Relaxed structures from a DFT study of Pd on Sb's site in Sb2S3 (Pnma)

They can include metastable forms and reference structures, such as a clean host or a free molecule. Learned potentials proposed many of the starting structures, and made any amorphous part.

A periodic cell (PdS36Sb23, charge +1), relaxed in r2SCAN+rVV10:
60
Lattice="0 0 -11.2231 0 -11.4668 0 -11.522 0 0" pbc="T T T"
Sb -3.542 -10.355 -11.192
Sb -5.549 -6.998 -10.482
Sb -9.435 -6.856 -10.518
Sb -1.691 -6.926 -10.524
S -9.964 -1.187 -10.273
S -2.107 -1.483 -10.174
S -5.877 -1.477 -10.136
S -1.483 -9.338 -9.737
S -9.594 -9.237 -9.715
S -5.625 -9.234 -9.433
Sb -0.118 -2.458 -8.968
Sb -3.984 -2.624 -8.886
Sb -7.832 -2.409 -8.849
S -3.599 -6.437 -8.723
S -11.375 -6.291 -8.74
S -7.596 -6.316 -8.74
S -3.954 -0.575 -7.383
S -7.873 -0.417 -7.369
S -0.155 -0.519 -7.339
Sb -3.684 -8.408 -7.154
Sb -7.572 -8.33 -7.241
Sb -11.375 -8.298 -7.134
S -6.028 -3.384 -6.783
S -2.036 -3.484 -6.603
S -9.721 -3.439 -6.578
S -5.616 -7.325 -5.985
S -9.456 -7.181 -5.925
S -1.787 -7.22 -5.897
Sb -5.924 -1.179 -5.666
Sb -9.794 -1.17 -5.582
Sb -2.093 -1.205 -5.63
Sb -0.122 -4.53 -4.906
Sb -7.837 -4.551 -4.847
Sb -3.938 -4.599 -4.795
S -7.618 -10.072 -4.451
S -11.388 -9.984 -4.538
S -3.63 -10.124 -4.426
S -4.036 -2.305 -3.931
S -0.126 -2.296 -3.853
S -7.777 -2.294 -3.849
Sb -1.756 -8.896 -3.261
Sb -9.481 -8.843 -3.281
Sb -5.633 -9.024 -3.196
S -5.865 -5.254 -3.081
S -9.703 -5.175 -3.103
S -2.06 -5.186 -3.118
S -5.604 -11.035 -1.741
S -1.475 -10.859 -1.553
S -9.618 -10.796 -1.64
Sb -5.86 -3.238 -1.573
Sb -9.698 -3.129 -1.613
Sb -2.047 -3.166 -1.532
S -3.695 -8.083 -0.973
S -11.363 -7.987 -1.027
S -7.487 -8.047 -1.003
S -0.103 -4.267 -0.352
S -3.909 -4.337 -0.284
S -7.805 -4.239 -0.292
Sb -7.521 -10.324 -0.011
Pd -11.261 -10.069 -0.05

A periodic cell (PdS36Sb23, charge -2, atomic moments summing to 0.8 μB), relaxed in r2SCAN+rVV10 with forces of up to 0.12 eV/Å left:
60
Lattice="0 0 -11.2231 0 -11.4668 0 -11.522 0 0" pbc="T T T"
Pd -10.414 -10.462 -11.044
Sb -1.776 -7.125 -10.554
Sb -9.649 -6.988 -10.533
Sb -5.728 -6.915 -10.363
S -5.844 -1.451 -10.164
S -2.028 -1.48 -10.16
S -9.79 -1.296 -10.24
S -5.756 -9.161 -9.431
S -1.944 -9.216 -9.318
S -9.576 -9.097 -9.225
Sb -3.931 -2.606 -8.915
Sb -7.804 -2.467 -8.927
Sb -0.08 -2.525 -8.936
S -11.506 -6.225 -8.755
S -7.614 -6.166 -8.705
S -3.819 -6.204 -8.749
S -3.92 -0.571 -7.388
S -7.77 -0.5 -7.378
S -0.07 -0.546 -7.368
Sb -11.487 -8.249 -7.256
Sb -3.768 -8.242 -7.281
Sb -7.627 -8.193 -7.213
S -9.66 -3.463 -6.603
S -1.972 -3.465 -6.637
S -5.865 -3.448 -6.645
S -9.582 -7.159 -5.916
S -5.704 -7.132 -5.851
S -1.903 -7.143 -5.942
Sb -9.697 -1.194 -5.602
Sb -5.831 -1.192 -5.633
Sb -2.007 -1.201 -5.631
Sb -7.736 -4.6 -4.885
Sb -3.897 -4.611 -4.87
Sb -0.054 -4.607 -4.895
S 0 -10.132 -4.582
S -7.643 -10.026 -4.615
S -3.792 -10.023 -4.606
S -7.748 -2.328 -3.868
S -3.908 -2.311 -3.904
S -0.069 -2.322 -3.897
Sb -5.714 -8.923 -3.376
Sb -9.596 -9.069 -3.272
Sb -1.869 -9.112 -3.181
S -9.659 -5.229 -3.121
S -5.805 -5.197 -3.108
S -1.981 -5.217 -3.12
S -9.485 -11.174 -1.936
S -5.664 -10.987 -1.852
S -1.889 -11.098 -1.733
Sb -9.647 -3.18 -1.643
Sb -5.802 -3.169 -1.593
Sb -1.967 -3.19 -1.584
S -7.686 -8.078 -1.078
S -3.767 -8.111 -1.029
S -11.361 -8.388 -0.737
S -3.881 -4.299 -0.332
S -0.03 -4.286 -0.338
S -7.73 -4.245 -0.342
Sb -7.645 -10.362 -0.199
Sb -3.68 -10.391 -0.106

A periodic cell (PdS36Sb23, charge -2, atomic moments summing to 0.8 μB), relaxed in r2SCAN+rVV10 with forces of up to 0.12 eV/Å left:
60
Lattice="0 0 -11.2231 0 -11.4668 0 -11.522 0 0" pbc="T T T"
Sb -3.541 -10.189 -11.108
Sb -9.658 -6.914 -10.515
Sb -1.873 -6.825 -10.498
Sb -5.753 -6.873 -10.3
S -9.622 -1.451 -10.132
S -5.807 -1.47 -10.139
S -1.974 -1.425 -10.134
S -9.645 -9.136 -9.49
S -5.742 -9.141 -9.38
S -1.885 -9.034 -9.396
Sb -7.729 -2.612 -8.92
Sb -3.863 -2.573 -8.908
Sb -0.032 -2.564 -8.915
S -11.468 -6.169 -8.689
S -7.646 -6.203 -8.62
S -3.947 -6.161 -8.585
S -7.698 -0.591 -7.365
S -3.877 -0.561 -7.36
S -0.024 -0.556 -7.368
Sb -7.678 -8.261 -7.207
Sb -11.461 -8.222 -7.244
Sb -3.817 -8.234 -7.193
S -9.626 -3.485 -6.599
S -5.772 -3.479 -6.573
S -1.935 -3.488 -6.599
S -9.588 -7.202 -5.87
S -1.878 -7.169 -5.904
S -5.748 -7.243 -5.804
Sb -9.642 -1.214 -5.634
Sb -5.826 -1.191 -5.598
Sb -1.961 -1.207 -5.63
Sb -3.851 -4.586 -4.856
Sb -7.669 -4.614 -4.846
Sb -0.001 -4.61 -4.824
S -0.023 -10.158 -4.594
S -7.58 -10.118 -4.585
S -3.769 -10.12 -4.474
S -7.713 -2.329 -3.864
S -3.852 -2.314 -3.861
S -0.005 -2.323 -3.852
Sb -5.753 -9.024 -3.254
Sb -1.865 -9.018 -3.266
Sb -9.636 -9.221 -3.163
S -9.601 -5.23 -3.077
S -5.766 -5.207 -3.08
S -1.931 -5.177 -3.074
S -9.41 -11.28 -1.757
S -5.667 -10.981 -1.669
S -1.653 -10.858 -1.571
Sb -9.586 -3.177 -1.594
Sb -5.762 -3.165 -1.579
Sb -1.939 -3.125 -1.595
S -7.704 -8.088 -1.048
S -3.757 -7.981 -0.951
Pd -11.078 -9.829 -0.862
S -0.083 -7.574 -0.93
S -7.658 -4.289 -0.317
S -3.841 -4.263 -0.319
S -0.015 -4.179 -0.287
Sb -7.625 -10.331 -0.032

A periodic cell (PdS36Sb23, charge -3), relaxed in r2SCAN+rVV10:
60
Lattice="0 0 -11.2231 0 -11.4668 0 -11.522 0 0" pbc="T T T"
Pd -0.033 -8.793 -11.077
Sb -9.688 -7.005 -10.421
Sb -1.89 -6.997 -10.404
Sb -5.788 -6.925 -10.327
S -9.629 -1.484 -10.18
S -5.801 -1.52 -10.171
S -1.972 -1.491 -10.179
S -9.65 -9.229 -9.359
S -1.909 -9.195 -9.318
S -5.778 -9.141 -9.321
Sb -7.721 -2.625 -8.917
Sb -3.874 -2.632 -8.918
Sb -0.038 -2.57 -8.933
S -7.699 -6.203 -8.652
S -3.887 -6.198 -8.625
S -0.006 -6.177 -8.604
S -7.724 -0.581 -7.43
S -3.86 -0.586 -7.435
S -0.029 -0.55 -7.405
Sb -7.705 -8.282 -7.178
Sb -3.855 -8.292 -7.185
Sb -0.02 -8.22 -7.151
S -5.776 -3.465 -6.65
S -9.63 -3.463 -6.626
S -1.932 -3.468 -6.629
S -9.593 -7.166 -5.868
S -5.78 -7.198 -5.876
S -1.937 -7.177 -5.862
Sb -9.639 -1.188 -5.65
Sb -1.985 -1.188 -5.655
Sb -5.813 -1.099 -5.643
Sb -7.667 -4.561 -4.913
Sb -3.874 -4.56 -4.92
Sb -0.008 -4.598 -4.834
S -7.586 -10.234 -4.728
S -3.977 -10.228 -4.723
S -0.029 -10.09 -4.517
S -7.698 -2.29 -3.91
S -3.86 -2.293 -3.91
S -0.017 -2.305 -3.885
Sb -5.79 -9.131 -3.477
Sb -1.899 -9.014 -3.161
Sb -9.689 -9.005 -3.143
S -9.574 -5.168 -3.128
S -5.769 -5.202 -3.14
S -1.964 -5.161 -3.135
S -0.017 -7.733 -1.882
S -5.774 -11.002 -1.725
S -1.913 -10.984 -1.655
S -9.667 -10.973 -1.644
Sb -9.591 -3.153 -1.593
Sb -5.763 -3.196 -1.599
Sb -1.927 -3.152 -1.593
S -7.748 -8.035 -0.927
S -3.814 -8.031 -0.922
S -7.674 -4.317 -0.359
S -3.836 -4.317 -0.363
S -11.515 -4.273 -0.349
Sb -3.763 -10.346 -0.086
Sb -7.85 -10.324 -0.038

A periodic cell (PdS36Sb23, charge -3), relaxed in r2SCAN+rVV10 with forces of up to 0.13 eV/Å left:
60
Lattice="0 0 -11.2231 0 -11.4668 0 -11.522 0 0" pbc="T T T"
Sb -9.615 -6.939 -10.562
Sb -1.824 -6.94 -10.542
Sb -5.714 -6.874 -10.275
S -9.597 -1.48 -10.155
S -5.767 -1.5 -10.152
S -1.945 -1.495 -10.147
S -5.718 -9.154 -9.408
S -9.589 -9.103 -9.41
S -1.858 -9.11 -9.419
Sb -7.696 -2.612 -8.909
Sb -3.844 -2.635 -8.91
Sb -0.001 -2.616 -8.937
S -11.498 -6.172 -8.724
S -7.543 -6.169 -8.619
S -3.885 -6.179 -8.606
S -11.51 -0.591 -7.398
S -7.669 -0.583 -7.394
S -3.836 -0.602 -7.393
Sb -11.498 -8.232 -7.311
Sb -3.773 -8.268 -7.218
Sb -7.681 -8.241 -7.216
S -9.582 -3.499 -6.616
S -5.75 -3.484 -6.595
S -1.896 -3.498 -6.626
S -9.579 -7.173 -5.926
S -1.87 -7.202 -5.911
S -5.719 -7.235 -5.809
Sb -9.592 -1.214 -5.652
Sb -5.732 -1.169 -5.615
Sb -1.9 -1.223 -5.645
Sb -7.655 -4.611 -4.879
Sb -3.841 -4.617 -4.891
Sb -11.498 -4.632 -4.843
S -11.506 -10.186 -4.656
S -3.93 -10.173 -4.657
S -7.65 -10.153 -4.623
S -11.508 -2.334 -3.887
S -7.679 -2.335 -3.872
S -3.815 -2.334 -3.898
Sb -5.762 -9.049 -3.418
Sb -9.691 -9.19 -3.161
Sb -1.83 -9.19 -3.156
S -9.575 -5.219 -3.102
S -5.734 -5.21 -3.109
S -1.904 -5.221 -3.113
S -2.016 -11.244 -1.774
S -9.502 -11.19 -1.705
S -5.752 -10.984 -1.69
Sb -9.544 -3.159 -1.614
Sb -5.72 -3.173 -1.601
Sb -1.906 -3.178 -1.604
Pd -0.062 -9.84 -1.241
S -7.747 -8.075 -1.018
S -3.718 -8.085 -1.038
S -11.473 -7.556 -0.983
S -7.626 -4.293 -0.356
S -3.816 -4.311 -0.347
S -11.488 -4.199 -0.307
Sb -7.765 -10.307 0
Sb -3.756 -10.322 -0.043

A periodic cell (PdS72Sb47, charge -1), relaxed in r2SCAN+rVV10:
120
Lattice="0 11.4668 -11.2231 0 -11.4668 -11.2231 -11.522 0 -11.2231" pbc="T T T"
S -11.514 -0.501 -29.819
Sb -11.509 3.265 -29.676
Sb -9.589 -1.153 -28.073
Sb -11.519 -4.548 -27.289
S -11.509 1.444 -27.005
S -7.706 1.434 -27.003
S -11.517 -2.289 -26.287
S -7.653 -2.279 -26.316
Sb -9.594 2.513 -25.713
S -9.567 -5.163 -25.541
S -9.6 6.27 -25.529
S -9.609 0.51 -24.182
S -5.757 0.467 -24.21
Sb -5.74 -3.192 -24.009
Sb -9.567 -3.113 -24.043
S -11.512 -7.439 -23.773
S -7.661 3.413 -23.452
S -11.511 3.437 -23.404
S -7.672 -4.267 -22.76
S -11.516 -4.116 -22.74
S -11.518 7.191 -22.746
S -7.688 7.175 -22.746
Pd -11.513 -10.133 -22.551
Sb -7.591 1.162 -22.467
Sb -3.644 1.145 -22.442
Sb -11.514 1.163 -22.433
Sb -9.718 -6.906 -22.01
Sb -9.565 4.542 -21.688
Sb -5.673 4.56 -21.613
S -5.748 -1.452 -21.369
S -9.583 -1.423 -21.377
S -1.935 -1.437 -21.37
S -9.577 10.028 -21.373
S -9.854 -9.252 -21.068
S -1.649 2.216 -21.066
S -9.574 2.303 -20.659
S -5.704 2.281 -20.672
Sb -11.517 -2.541 -20.158
S -11.511 -6.281 -20.096
Sb -3.828 -2.561 -20.119
Sb -7.671 -2.547 -20.116
Sb -7.68 8.907 -20.122
Sb -11.517 8.953 -20.119
S -7.717 -6.297 -19.956
S -3.782 5.167 -19.959
S -3.867 -6.262 -19.914
S -11.509 5.226 -19.945
S -7.634 5.207 -19.913
S -11.515 -0.512 -18.611
S -7.682 -0.513 -18.603
S -3.834 -0.533 -18.595
S -7.678 10.934 -18.598
Sb -7.694 -8.256 -18.414
Sb -11.511 3.216 -18.417
Sb -7.667 3.177 -18.431
Sb -3.8 3.211 -18.409
S -9.603 -3.437 -17.829
S -5.778 -3.428 -17.829
S -1.905 -3.434 -17.82
S -9.606 8.034 -17.819
S -5.735 8.039 -17.83
S -9.629 -7.13 -17.167
S -1.869 4.34 -17.166
S -5.793 -7.241 -17.133
S -1.93 -7.174 -17.149
S -5.707 4.228 -17.133
S -9.572 4.292 -17.146
Sb -9.606 -1.162 -16.862
Sb -1.922 -1.153 -16.853
Sb -5.775 -1.164 -16.84
Sb -5.742 10.304 -16.844
Sb -3.837 -4.556 -16.064
Sb -11.518 -4.545 -16.054
Sb -7.686 -4.549 -16.078
Sb -7.681 6.914 -16.061
Sb -3.834 6.917 -16.075
S -11.515 1.445 -15.776
S -3.799 1.441 -15.78
S -3.787 -10.086 -15.687
S -7.718 1.385 -15.688
S -11.518 -2.276 -15.074
S -7.684 -2.284 -15.091
S -3.856 -2.28 -15.097
S -3.829 9.183 -15.091
Sb -5.75 -8.987 -14.473
Sb -1.876 -8.945 -14.458
Sb -9.631 2.52 -14.458
Sb -5.76 2.479 -14.47
Sb -1.909 2.512 -14.489
S -5.764 -5.213 -14.32
S -1.946 -5.162 -14.318
S -5.75 6.258 -14.317
S -1.915 6.27 -14.304
S -5.746 0.468 -12.987
S -1.895 0.507 -12.963
S -1.674 -10.899 -12.832
Sb -9.605 -3.175 -12.784
Sb -5.776 -3.196 -12.791
Sb -1.95 -3.114 -12.818
S -9.835 0.566 -12.834
Sb -1.912 8.294 -12.782
S -3.825 -8.078 -12.277
S -7.68 3.388 -12.284
S -3.838 3.413 -12.232
S -3.843 -4.27 -11.54
S -3.823 7.176 -11.519
Sb -7.863 1.144 -11.226
Sb -3.909 1.161 -11.248
Sb -1.786 -6.902 -10.78
Sb -1.925 4.536 -10.466
Sb -5.826 4.564 -10.382
S -5.763 -1.457 -10.15
S -1.929 -1.424 -10.153
S -5.801 2.281 -9.452
S -1.929 2.302 -9.434
Sb -3.838 -2.546 -8.89
S -3.831 -0.514 -7.381
Sb -3.831 3.174 -7.207
S -1.912 -3.438 -6.608
Sb -1.906 -1.164 -5.641

A periodic cell (PdS72Sb47, charge +1), relaxed in r2SCAN+rVV10:
120
Lattice="0 11.4668 -11.2231 0 -11.4668 -11.2231 -11.522 0 -11.2231" pbc="T T T"
Sb -9.608 -1.165 -28.066
S -7.689 1.457 -26.994
S -7.674 -2.3 -26.309
Sb -9.602 2.545 -25.704
S -9.599 -5.2 -25.545
S -9.614 6.279 -25.536
S -9.6 0.522 -24.197
S -5.747 0.513 -24.206
Sb -9.595 -3.165 -24.037
Sb -5.754 -3.195 -24.028
S -7.654 3.431 -23.432
S -7.681 -4.276 -22.76
S -7.707 7.191 -22.747
Sb -7.641 1.158 -22.451
Sb -3.739 1.186 -22.454
Sb -9.632 -6.814 -21.763
Sb -5.735 4.548 -21.702
Sb -9.601 4.567 -21.677
S -9.597 -1.437 -21.393
S -5.753 -1.432 -21.391
S -1.908 -1.401 -21.388
S -9.621 10.062 -21.391
S -9.841 -9.219 -20.997
S -1.691 2.253 -20.992
S -9.59 2.305 -20.679
S -5.723 2.294 -20.686
Sb -7.676 -2.531 -20.13
Sb -3.828 -2.516 -20.135
Sb -7.699 8.949 -20.135
S -7.775 -6.335 -19.96
S -3.753 5.134 -19.959
S -3.869 -6.259 -19.933
S -7.667 5.212 -19.928
S -7.676 -0.506 -18.608
S -3.834 -0.507 -18.598
S -0.003 -0.506 -18.582
S -7.694 10.959 -18.598
Sb -7.671 3.172 -18.482
Sb -7.726 -8.316 -18.36
Sb -3.8 3.153 -18.357
Sb -0.002 3.22 -18.348
S -9.606 -3.427 -17.844
S -5.763 -3.433 -17.838
S -1.926 -3.437 -17.823
S -9.606 8.028 -17.819
S -5.768 8.034 -17.841
S -5.821 -7.23 -17.184
S -1.953 -7.198 -17.167
S -5.708 4.237 -17.183
S -9.581 4.27 -17.163
S -9.63 -7.145 -17.12
S -1.896 4.325 -17.123
Sb -9.599 -1.16 -16.869
Sb -5.761 -1.17 -16.854
Sb -5.766 10.298 -16.857
Sb -1.922 -1.165 -16.843
Sb -3.845 -4.56 -16.082
Sb -0.004 -4.555 -16.084
Sb -7.694 -4.549 -16.066
Sb -7.687 6.908 -16.081
Sb -3.841 6.918 -16.066
S -3.837 1.462 -15.776
S -0.001 1.469 -15.767
S -3.783 -10.069 -15.681
S -7.751 1.397 -15.681
S -7.682 -2.28 -15.095
S -3.854 -2.302 -15.086
S -0.003 -2.296 -15.081
S -3.846 9.188 -15.098
Sb -1.905 -8.824 -14.573
Sb -9.629 2.639 -14.568
Sb -5.752 -8.941 -14.477
Sb -5.783 2.523 -14.47
Sb -1.926 2.544 -14.483
S -5.78 -5.224 -14.324
S -1.932 -5.201 -14.321
S -5.75 6.247 -14.323
S -1.92 6.28 -14.312
S -5.78 0.504 -12.987
S -1.929 0.522 -12.976
S -1.684 -10.755 -12.838
Sb -9.616 -3.164 -12.792
Sb -5.785 -3.202 -12.806
Sb -1.938 -3.169 -12.813
S -9.858 0.708 -12.838
Sb -1.923 8.303 -12.79
S -0.008 -7.867 -12.289
S -3.841 -8.009 -12.225
S -7.689 3.446 -12.236
S -3.875 3.425 -12.211
S -0.004 3.439 -12.204
S -3.848 -4.28 -11.536
S -0.002 -4.254 -11.545
S -3.829 7.194 -11.522
S -0.006 7.205 -11.529
Pd -0.01 -9.945 -11.332
Sb -7.796 1.179 -11.236
Sb -3.892 1.151 -11.232
Sb -0.004 1.167 -11.232
Sb -1.907 -6.813 -10.549
Sb -5.798 4.54 -10.485
Sb -1.929 4.566 -10.453
S -5.775 -1.438 -10.168
S -1.929 -1.44 -10.168
S -5.813 2.288 -9.468
S -1.942 2.304 -9.457
Sb -3.848 -2.535 -8.904
Sb 0 -2.529 -8.9
Sb -0.003 8.958 -8.909
S 0 -6.262 -8.753
S -0.005 5.219 -8.707
S -3.853 -0.506 -7.387
S -0.001 -0.498 -7.392
Sb -3.86 3.169 -7.262
Sb -0.003 3.18 -7.201
S -1.921 -3.424 -6.623
Sb -1.927 -1.159 -5.645
Sb -0.005 -4.526 -4.84
S -0.007 1.49 -4.57
S -0.004 -2.263 -3.862

A periodic cell (PdS72Sb47, charge -3), relaxed in r2SCAN+rVV10:
120
Lattice="0 11.4668 -11.2231 0 -11.4668 -11.2231 -11.522 0 -11.2231" pbc="T T T"
Sb -9.59 -1.182 -28.094
S -7.727 1.38 -26.993
S -7.676 -2.3 -26.322
Sb -9.605 2.497 -25.684
S -9.571 -5.198 -25.576
S -9.6 6.26 -25.555
S -9.584 0.488 -24.173
S -5.713 0.495 -24.192
Sb -9.6 -3.187 -24.045
Sb -5.77 -3.204 -24.038
S -7.663 3.42 -23.425
S -7.683 -4.313 -22.785
S -7.68 7.167 -22.78
Sb -3.65 1.108 -22.531
Sb -7.602 1.171 -22.439
Sb -9.567 4.537 -21.657
Sb -9.686 -6.984 -21.63
Sb -5.731 4.531 -21.621
S -9.601 -1.48 -21.396
S -5.766 -1.49 -21.392
S -1.931 -1.473 -21.404
S -9.589 9.992 -21.403
S -9.612 2.268 -20.696
S -9.64 -9.205 -20.561
S -5.762 2.284 -20.641
S -1.895 2.261 -20.557
Sb -7.672 -2.606 -20.143
Sb -3.832 -2.575 -20.131
Sb -7.69 8.892 -20.124
S -3.826 -6.262 -19.915
S -7.65 -6.233 -19.871
S -11.518 5.211 -19.934
S -7.701 5.205 -19.92
S -3.886 5.236 -19.876
S -7.689 -0.57 -18.642
S -3.828 -0.537 -18.633
S -0.003 -0.531 -18.61
S -7.695 10.931 -18.627
Sb -7.697 -8.287 -18.431
Sb -7.678 3.143 -18.354
Sb -3.835 3.179 -18.442
Sb -0.011 3.201 -18.398
S -5.782 -3.472 -17.875
S -1.921 -3.454 -17.851
S -5.744 7.997 -17.869
S -9.612 -3.459 -17.843
S -9.605 8.015 -17.849
S -9.575 -7.207 -17.108
S -5.738 -7.196 -17.127
S -1.915 -7.172 -17.131
S -9.607 4.294 -17.127
S -5.791 4.278 -17.129
S -1.964 4.259 -17.109
Sb -9.609 -1.187 -16.862
Sb -5.809 -1.163 -16.874
Sb -1.942 -1.185 -16.869
Sb -5.716 10.306 -16.869
Sb -7.676 -4.573 -16.116
Sb -3.857 -4.562 -16.106
Sb -0.005 -4.583 -16.074
Sb -7.674 6.904 -16.099
Sb -3.851 6.896 -16.115
S -4.056 -10.18 -15.982
S -7.468 1.285 -15.985
S -3.802 1.376 -15.774
S -0.009 1.417 -15.734
S -7.682 -2.301 -15.123
S -3.848 -2.301 -15.105
S -0.003 -2.315 -15.088
S -3.844 9.166 -15.119
Sb -5.738 -9.03 -14.625
Sb -5.789 2.433 -14.633
Sb -1.932 2.498 -14.468
Sb -1.863 -8.984 -14.401
S -1.957 -5.198 -14.355
Sb -9.673 2.483 -14.393
S -5.768 -5.22 -14.346
S -5.759 6.249 -14.343
S -1.925 6.262 -14.331
S -0.005 -7.723 -13.121
S -5.816 0.498 -12.966
S -1.957 0.489 -12.951
S -1.841 -10.961 -12.914
S -9.695 0.507 -12.901
Sb -9.598 -3.181 -12.804
Sb -5.756 -3.204 -12.821
Sb -1.935 -3.187 -12.822
Sb -1.927 8.286 -12.801
S -3.76 -8.038 -12.156
S -3.868 3.427 -12.189
S -0.007 3.4 -12.231
S -7.768 3.432 -12.145
S -3.847 -4.316 -11.563
S -0.005 -4.291 -11.564
S -3.84 7.164 -11.554
S 0.001 7.182 -11.556
Sb -7.892 1.113 -11.29
Sb -3.94 1.168 -11.221
Sb -0.01 1.163 -11.205
Pd -0.003 -8.795 -11.097
Sb -1.835 -6.985 -10.398
Sb -5.796 4.536 -10.387
Sb -1.962 4.532 -10.439
S -5.761 -1.489 -10.167
S -1.928 -1.481 -10.171
S -1.916 2.271 -9.464
S -5.768 2.288 -9.406
Sb -3.856 -2.602 -8.91
Sb -0.003 -2.572 -8.93
Sb 0 8.925 -8.923
S -0.005 -6.188 -8.571
S -3.835 -0.565 -7.415
S -0.003 -0.55 -7.398
Sb -0.001 3.214 -7.159
Sb -3.845 3.142 -7.138
S -1.916 -3.456 -6.619
Sb -1.919 -1.183 -5.635
Sb -0.001 -4.589 -4.852
S -0.001 1.407 -4.55
S -0.001 -2.304 -3.887

A periodic cell (PdS72Sb47, charge -2, atomic moments summing to 0.8 μB), relaxed in r2SCAN+rVV10:
120
Lattice="0 11.4668 -11.2231 0 -11.4668 -11.2231 -11.522 0 -11.2231" pbc="T T T"
S -11.513 -0.502 -29.818
Sb -9.581 -1.147 -28.075
S -7.707 1.432 -27.042
S -11.519 -2.283 -26.291
S -7.658 -2.282 -26.316
Sb -9.6 2.51 -25.767
S -9.607 6.269 -25.557
S -9.578 -5.173 -25.54
S -9.602 0.509 -24.229
S -5.774 0.496 -24.244
Sb -9.565 -3.123 -24.054
Sb -5.731 -3.173 -24.034
S -7.684 3.44 -23.466
S -11.331 -7.564 -23.426
S -11.513 3.431 -23.447
S -11.506 -4.152 -22.756
S -7.652 -4.245 -22.774
S -11.51 7.184 -22.762
S -7.688 7.201 -22.773
Sb -3.734 1.137 -22.493
Sb -7.637 1.158 -22.534
Sb -9.602 -6.79 -21.739
Sb -9.558 4.523 -21.747
Sb -5.675 4.547 -21.67
S -9.573 -1.421 -21.389
S -5.732 -1.442 -21.39
S -1.931 -1.444 -21.372
S -9.602 10.062 -21.397
S -1.737 2.272 -21.021
S -9.586 2.302 -20.695
S -5.728 2.285 -20.712
S -9.564 -9.001 -20.597
Sb -11.512 -2.544 -20.167
Sb -3.817 -2.561 -20.123
Sb -7.658 -2.531 -20.142
Sb -7.701 8.941 -20.147
Sb -11.517 8.954 -20.128
S -7.633 5.212 -19.974
S -3.822 5.205 -19.959
S -3.767 -6.239 -19.87
S -11.512 5.231 -19.947
S -7.505 -6.128 -19.803
S -11.509 -0.526 -18.623
S -7.661 -0.519 -18.608
S -3.837 -0.531 -18.598
S -7.684 10.956 -18.608
Sb -7.692 -8.244 -18.52
Sb -7.656 3.191 -18.468
Sb -3.817 3.219 -18.46
Sb -0.046 3.239 -18.483
Sb -11.503 3.229 -18.415
S -9.592 -3.459 -17.853
S -5.76 -3.442 -17.817
S -1.905 -3.429 -17.826
S -9.599 8.041 -17.824
S -5.755 8.039 -17.847
S -9.649 -7.181 -17.211
S -5.737 4.244 -17.158
S -9.559 4.301 -17.175
S -5.682 -7.196 -17.06
S -1.848 -7.171 -17.069
S -1.946 4.311 -17.138
Sb -9.608 -1.179 -16.874
Sb -1.913 -1.156 -16.854
Sb -5.729 10.312 -16.856
Sb -5.759 -1.17 -16.841
Sb -11.519 -4.572 -16.092
Sb -7.677 -4.564 -16.103
Sb -3.848 -4.572 -16.057
Sb -0.003 -4.553 -16.055
Sb -7.686 6.918 -16.078
Sb -3.848 6.903 -16.107
S -3.861 -10.039 -15.817
S -11.442 1.349 -15.815
S -7.679 1.401 -15.753
S -0.02 1.435 -15.791
S -3.853 1.434 -15.746
S -7.686 -2.302 -15.105
S -3.839 -2.288 -15.083
S -3.82 9.174 -15.117
Sb -5.739 -8.941 -14.568
Sb -9.585 2.496 -14.534
Sb -5.764 2.511 -14.457
Sb -1.934 2.518 -14.485
Sb -1.8 -9.196 -14.336
S -5.762 -5.192 -14.317
S -1.916 -5.184 -14.297
S -1.922 6.245 -14.342
S -5.746 6.268 -14.334
S -2.022 -11.277 -13.015
S -1.924 0.512 -12.964
S -5.839 0.536 -12.929
S -9.804 0.65 -12.861
Sb -9.607 -3.171 -12.809
Sb -5.77 -3.152 -12.813
Sb -1.937 -3.124 -12.828
Sb -1.909 8.257 -12.814
S -3.8 -8.088 -12.331
S -3.857 3.429 -12.239
S -7.717 3.507 -12.172
Pd -0.346 -9.847 -11.957
S -3.854 -4.241 -11.552
S -3.828 7.179 -11.536
Sb -3.943 1.195 -11.227
Sb -0.029 1.177 -11.219
Sb -7.953 1.265 -11.165
Sb -1.794 -6.87 -10.648
Sb -1.906 4.561 -10.42
Sb -5.738 4.615 -10.32
S -5.771 -1.428 -10.161
S -1.926 -1.427 -10.155
S -1.895 2.287 -9.48
S -5.74 2.325 -9.412
Sb -3.853 -2.547 -8.912
S -0.075 -6.195 -8.745
S -3.837 -0.521 -7.392
Sb -3.797 3.192 -7.061
S -1.914 -3.441 -6.64
Sb -1.907 -1.18 -5.647
S -0.002 -2.297 -3.891
